DFT results

With HSE06 hybrid DFT, we obtain for Bi<sub>4</sub>SnPo<sub>7</sub> (P-3m1) a theoretical direct band gap of 0.08 eV.
With r2SCAN+U, we obtain for TiCs<sub>2</sub>Cl<sub>4</sub> (Pnma) (remark: the magnetic order is undecided) a largest local moment of 1.51 μ_B, a magnetization of 0.09 T and an energy advantage of parallel spin alignment over the best alternative arrangement of 0.0 meV per magnetic atom.
With r2SCAN+U+rVV10, we obtain for La<sub>2</sub>CuSe<sub>4</sub>O<sub>12</sub> (P2<sub>1</sub>/c) a mass density of 4.82 g cm⁻³ and a decomposition energy (negative if stable) of -13 meV/atom.
With r2SCAN+rVV10, we obtain for TlHg<sub>2</sub>Ca<sub>4</sub>CsC<sub>16</sub> (P-3m1) an atomic volume of 16 Å³/atom.
Calculations on WO<sub>3</sub> (tungstia) (P-3m1) with r2SCAN meta-GGA yield a weighted surface energy of the Wulff shape of 0.50 J m-2, a Wulff area ratio A<sub>hkl</sub>/A<sub>total</sub> for the dominant form of 58 %, a flatness of the equilibrium crystal shape of 1.34, a degree of elongation of the equilibrium particle shape of 1, a sphericity of the equilibrium crystal shape of 0.83 and a formation energy of a 5 nm nanoparticle of -2.243 eV atom⁻¹.
Calculations on the (210) surface of CsCl-type LiPd (Pm-3m) with r2SCAN meta-GGA yield a vacuum work function of 3.7 eV.
With DFT (PBEsol), we obtain for Ta<sub>4</sub>Mg<sub>5</sub>O<sub>15</sub> (P1) an atomic volume of 11 Å³/atom.
Calculations on InKSe<sub>2</sub> (C2/c) with HSE06+D3 yield a theoretical band-gap energy of 2.5 eV. Measurements on InKSe2 (C2/c) find a band gap of 2.71 eV (film, UV/visible spectroscopy).
With r2SCAN+rVV10, against HSE06's band edges, we obtain for the Al<sub>Si</sub> defect in SnZn<sub>2</sub>SiN<sub>4</sub> (Pna2<sub>1</sub>) an ionisation energy of the defect's deepest level with respect to the closer band edge of 0.49 eV and an aluminum acceptor ionization energy of 0.49 eV.
With r2SCAN meta-GGA, we obtain for Ru2Si3 (Pbcn) a mass density of 6.93 g cm⁻³, a decomposition energy (negative if stable) of -20 meV/atom and an atomisation energy per atom of 5.93 eV atom⁻¹. In experiments on it, the density is 6.96 g/cm³ (300 K).
With r2SCAN+rVV10, we obtain for ReTeS (F-43m) a shear modulus of elasticity of 51 GPa and an elastic modulus of 128 GPa.
Calculations on SiO<sub>2</sub> (silicon(IV) oxide) (I222) with r2SCAN+rVV10 yield a mass density of 1.79 g cm⁻³, a decomposition energy (negative if stable) of 43 meV/atom and an atomisation energy per atom of 6.52 eV atom⁻¹. Measurements on SiO2 (hexagonal) find a density of 2650 kg/m³ (298 K). Measurements on SiO2 (α-quartz, P3121) find a cohesive energy of 6.3861 eV per atom (0 K).
Calculations on SnBaAs<sub>2</sub> (I4/mcm) with r2SCAN+rVV10 yield an E<sub>form</sub> of -0.8 eV atom⁻¹.
With r2SCAN+rVV10, we obtain for BaPbSb2(PO4)4(P2O7) (P3) an atomic volume of 13 Å³/atom.
With r2SCAN+U, we obtain for SnTiO<sub>3</sub> (I4/m) an E<sub>form</sub> of -2.5 eV atom⁻¹.
Calculations on ScH<sub>2</sub>Cl (P-3m1) with r2SCAN meta-GGA yield a bulk modulus K of 34 GPa.
With r2SCAN meta-GGA, we obtain for Be<sub>12</sub>Pt (I4/mmm) a net spin moment of 0.0 μB per atom.
With r2SCAN meta-GGA, we obtain for TaHfZn<sub>7</sub>O<sub>4</sub>N<sub>5</sub> (Cc) a theoretical direct band gap of 1.81 eV.
Calculations on PdCo (P4/nmm) with r2SCAN meta-GGA yield a bulk modulus K of 197 GPa.
Calculations on GdBi23Se30S6 (Cm) with HSE06 hybrid DFT yield a theoretical band-gap energy of 0.7 eV.
With r2SCAN+rVV10, we obtain for a (010) slab of In<sub>4</sub>AsP<sub>3</sub> (Pmn2<sub>1</sub>) an E<sub>vac</sub> − E<sub>VBM</sub> of 5.2 eV.
With r2SCAN meta-GGA, we obtain for a (010) slab of Hf<sub>2</sub>NaN<sub>3</sub> (Fddd) an E<sub>vac</sub> − E<sub>VBM</sub> of 3.9 eV.
With r2SCAN meta-GGA, we obtain for La2ZnRhO6 (P21/c) an E<sub>form</sub> of -2.5 eV atom⁻¹.
With r2SCAN+rVV10, we obtain for Hf<sub>6</sub>K<sub>2</sub>P<sub>3</sub>Te<sub>6</sub> (P-31m) a theoretical band-gap energy of 0.0 eV.
With HSE06 hybrid DFT, we obtain for Mg3B14C6N8 (P-3) a theoretical direct band gap of 2.58 eV.
Calculations on Al<sub>6</sub>Hf<sub>5</sub>Ca<sub>2</sub>NaC<sub>10</sub> (P-3m1) with r2SCAN meta-GGA yield an atomic volume of 14 Å³/atom.
With r2SCANh, we obtain for CdLi<sub>2</sub>Si<sub>2</sub>Te<sub>2</sub>Se<sub>4</sub> (Fdd2) a net spin moment of 0.0 μB per atom.
Calculations on CaBaCsH<sub>3</sub>S (I4mm) with r2SCAN meta-GGA yield a net spin moment of 0.0 μB per atom.
With r2SCAN meta-GGA, we obtain for MgFe17Hg4Zn4 (P4/m) a mass density of 9.40 g cm⁻³, a decomposition energy (negative if stable) of 136 meV/atom, an atomisation energy per atom of 3.30 eV atom⁻¹ and a density of states at the Fermi level of 0.62 per eV per atom.
Calculations on Mg<sub>8</sub>SbTe<sub>6</sub>I (Pmn2<sub>1</sub>) with HSE06 hybrid DFT yield a theoretical E<sub>g</sub> (with SOC) of 2.68 eV.
Calculations on a (001) slab of SnGe<sub>9</sub> (I-4m2) with r2SCAN+rVV10 yield a surface energy of 1.1 J m-2.
Calculations on PtCa<sub>4</sub>Ge<sub>3</sub> (Imm2) with r2SCAN meta-GGA yield an E<sub>form</sub> of -0.8 eV atom⁻¹.